Within B3LYP, Hg3Tl2Se4 (C2/c) (r2SCAN+rVV10 optimized structure) (remark: it relaxed far from the starting structure) is found to have a calculated band gap Eg of 2.13 eV. In the lab, it shows an optical gap of 1.57 eV (at an unstated temperature).

Na3Li(SO4)2·6H2O (R3c) was studied in GGA-PBEsol, where its calculated band gap Eg equals 5.32 eV.

Within r²SCAN-L, zinc-blende boron antimonide is found to have a calculated band gap Eg of 0.87 eV.

Within r²SCAN0, GGG (Ia-3d) is found to have a calculated band gap Eg of 6.45 eV. In experiments on it, the band gap is 5.7 eV (garnet, 298 K).

cristobalite-like boron orthophosphate (at the r2SCAN geometry) was studied in GLLB-SC, where its calculated band gap Eg equals 11.85 eV.

boron subphosphide (R-3m) was studied in HSE06+D3, where its calculated band gap Eg equals 3.29 eV. As measured, B6P (R-3m) has a band gap of 3.3 eV (300 K, indirect).

magnesite (MgCO3) (R-3c) was studied in vdW-DF-cx, where its calculated band gap Eg equals 5.06 eV.

Within BLYP, europium oxysulfate (C2/c) is found to have a calculated band gap Eg of 0.00 eV.

KZn4B3O9 (P2/c) (at the r2SCAN geometry) was studied in LC-ωPBE, where its calculated band gap Eg equals 10.40 eV.

cotunnite-type SnCl2 (Pnma) (on the r2SCAN+rVV10 structure) was studied in CAM-B3LYP, where its calculated band gap Eg equals 6.71 eV. In the lab, SnCl2 (Pnma) shows a band gap of 3.9 eV (300 K, diffuse reflectance).

Within PBE0, rock-salt LaP (Fm-3m) (on the r2SCAN structure) is found to have a calculated band gap Eg of 0.71 eV.

Within HSEsol, spinel sodium wolframate is found to have a calculated band gap Eg of 6.69 eV.